{"formula": "C4H9NO4Se", "sg": "Pc", "case": "+0.8% biaxial strain in the (001) plane", "xc": "DD-r2SCANH", "calculated band gap [eV]": 7.27}
{"formula": "NaSbV4O12", "sg": "P-1", "xc": "DFT-PBEsol", "remark": "doubtful", "hole mass (harmonic mean over directions) [m_e]": 4.150}
{"formula": "BaAu4Bi4", "sg": "I4/m", "xc": "HSEsol", "volume [Å³/atom]": 27.2}
{"formula": "Au3BiTe4", "sg": "I4/mmm", "case": "on the lattice of In3BiTe4", "xc": "TM", "remark": "doubtful", "density of states within about 0.2 eV of the Fermi level [states/eV per atom]": 0.694}
{"formula": "VMnNi2", "sg": "I4/mmm", "xc": "DFT-PBEsol", "remark": "doubtful", "bulk modulus [GPa]": 213}
{"formula": "Bi2Te3", "sg": "C2/m", "xc": "optPBE-vdW", "density of states within about 0.2 eV of the Fermi level [states/eV per atom]": 0.063}
{"formula": "SnMgSSe", "case": "2D sheet, +2.25% biaxial strain in its plane", "xc": "PET-OMat-S (machine-learned potential)", "lowest optical phonon at the zone centre (negative if imaginary) [cm⁻¹]": 29.25}
{"formula": "Ta6PdPt", "sg": "Pm-3", "xc": "OFR2", "energy of formation [eV/atom]": -0.29}
{"formula": "ordered Ba0.5Sr0.5S0.5Te0.5", "sg": "R3m", "xc": "DFT (LDA)", "lowest optical phonon at the zone centre (negative if imaginary) [cm⁻¹]": 86.17}
{"formula": "ordered Sn2PbS0.5Te2.5", "sg": "P3m1", "xc": "DFT-r2SCAN", "calculated band gap [eV]": 0.32}
{"formula": "LaCuAuGe2", "sg": "I-4m2", "xc": "vdW-DF3-opt1", "volume [Å³/atom]": 19.2}
{"formula": "ordered Zr0.75Ti0.25O2", "sg": "I-42m", "case": "+0.8% biaxial strain in the (001) plane", "xc": "mBJ", "remark": "doubtful", "mean electron mass [m_e]": 3.02}
{"formula": "Fr3KBr4", "sg": "Cmmm", "case": "+3% uniaxial strain along [010]", "xc": "DFT-HSE06", "longest distance from K to its first shell of neighbours [Å]": 3.621, "mean transverse strain [%]": -0.404}
{"formula": "Pt4AgPdPb2", "sg": "I4/mmm", "xc": "DFT-r2SCAN", "remark": "doubtful: it includes the strain energy of another functional's geometry", "energy of formation [eV/atom]": -0.13}
{"formula": "Rb3SbF6", "sg": "R3", "case": "-1% biaxial strain in the (0001) plane", "xc": "DFT-HSE06", "lattice constant a [Å]": 6.799, "lattice constant c [Å]": 15.93, "density [g/cm³]": 3.845, "mean distance to the nearest neighbour [Å]": 2.345, "shortest distance from F to its first shell of neighbours [Å]": 2.062, "longest distance from F to its first shell of neighbours [Å]": 2.309}
{"formula": "VTe2 (vanadium(IV) telluride)", "sg": "R3m", "case": "at 0.5 GPa", "xc": "HSE06+D3(BJ)", "density of states within about 0.2 eV of the Fermi level [states/eV per atom]": 0.121, "spin polarisation near the Fermi level [%]": 92.38, "largest spin moment on one atom [μB]": 1.453}
{"formula": "ZnMg5Se4Te2", "sg": "P3m1", "xc": "DFT-r2SCAN", "mean electron mass [m_e]": 0.22}
{"formula": "Ni2CuTi5", "sg": "Imm2", "xc": "DFT-HSE06", "calculated band gap [eV]": 0.00}
{"formula": "TiMo5", "sg": "Cmmm", "xc": "DFT-HSE06", "volume [Å³/atom]": 15.4}
{"formula": "NaBaTeF", "sg": "P4/nmm", "xc": "DFT-HSE06", "energy of formation [eV/atom]": -2.41}
{"formula": "ZrVSe4", "sg": "P2/m", "xc": "optPBE-vdW", "density of states within about 0.2 eV of the Fermi level [states/eV per atom]": 0.549, "spin polarisation near the Fermi level [%]": 78.50, "largest spin moment on one atom [μB]": 1.228}
{"formula": "GaGdO3", "sg": "Cmcm", "xc": "DFT-HSE06", "largest spin moment on one atom [μB]": 6.849}
{"formula": "TaTi3O8", "sg": "R-3", "xc": "DFT-PBEsol", "remark": "without LO-TO splitting", "top optical phonon [cm-1]": 695}
{"formula": "TaNb2MoS8", "sg": "Pmm2", "xc": "r2SCAN+D3(BJ)", "density of states within about 0.4 eV of the Fermi level [states/eV per atom]": 0.533}
{"formula": "Cu3AgGa2Al2Te8", "sg": "C2", "case": "+0.8% biaxial strain in the (001) plane", "xc": "DFT-PBEsol", "energy relative to the unstrained cell [meV/atom]": 1.035, "mean in-plane stress, positive in tension [GPa]": 0.779}
{"formula": "W2N (ditungsten nitride)", "sg": "P-31m", "xc": "DFT-r2SCAN", "elastic constant C33 [GPa]": 450.3, "elastic constant C44 [GPa]": 190.4, "Poisson's ratio (Hill average)": 0.335, "longitudinal speed of sound in a polycrystal [km/s]": 5.522, "transverse speed of sound in a polycrystal [km/s]": 2.749, "elastic Debye temperature [K]": 398.3}
{"formula": "antiperovskite Sr3SnO", "xc": "DFT-HSE06", "calculated band gap [eV]": 0.22}
{"formula": "Cs2CoSeSF", "sg": "Cm", "case": "+2% uniaxial strain along [11-20]", "xc": "DFT-HSE06", "remark": "doubtful", "hole mass (harmonic mean over directions) [m_e]": 1.160}
{"formula": "ordered Hg0.5Zn0.5SiO3", "sg": "P3m1", "xc": "DFT-r2SCAN", "remark": "doubtful: the gap is so narrow that the bands may be inverted", "hole mass (harmonic mean over directions) [m_e]": 0.517}
{"formula": "CrAlF6", "sg": "R-3", "xc": "WC", "volume [Å³/atom]": 11.5}
{"formula": "Sr2MnO3", "sg": "C2/c", "case": "-1% biaxial strain in the (001) plane", "xc": "DFT-PBEsol", "remark": "not the ground state", "net moment [μB/atom]": 0.83}
{"formula": "Li2ZnSn", "sg": "F-43m", "xc": "DFT (LDA)", "volume [Å³/atom]": 15.8, "lab value": "Li2ZnSn (Fm-3m): volume = 18.38 Å³/atom (diffraction)"}